Calculated properties

As measured, H3PO2 (phase not stated) has a density of 1.49 g/cm³ (298 K).
Q: What does r2SCAN+rVV10 give for H3PO2 in Cmc21?
A: The density is 1.37 g/cm³, the energy above competing phases is 97 meV/atom and the cohesive energy is 3.71 eV/atom.

As measured, USb2 (P4/nmm) has a density of 10.04 g/cm³ (tetragonal).
Task: estimate the r2SCAN meta-GGA result for USb2 in P4/nmm.
Answer: density 9.53 g/cm³, energy above competing phases -58 meV/atom, cohesive energy 4.07 eV/atom and states at Fermi level 0.50 per eV per atom

Task: estimate the HSEsol result for K6HgS4 in P63mc.
Answer: calculated least direct gap 2.66 eV, calculated band gap with spin-orbit coupling 2.64 eV, density 2.90 g/cm³ and energy above competing phases -29 meV/atom

Measurements on Mg2PN3 (Cmc21) find a volume of 10.87 Å³/atom (diffraction).
Q: What does DFT (PBE) give for wurtzite-derived Mg2PN3?
A: The volume is 11.1 Å³ per atom.

Q: What does r2SCAN meta-GGA give for LaNb3O6 in Cm?
A: The density is 6.21 g/cm³ and the cohesive energy is 7.00 eV/atom.

Task: estimate the r2SCAN+U result for KNiCl3 in Pm-3m.
Answer: density 3.01 g/cm³ and energy above competing phases 44 meV/atom

Task: estimate the DFT (PBE) result for K2HgPt2Te4 in C2/m.
Answer: formation energy -0.49 eV per atom

Q: What does DFT (PBE) give for CrNbO4 in I41md?
A: The magnetic moment is 0.00 μB per atom.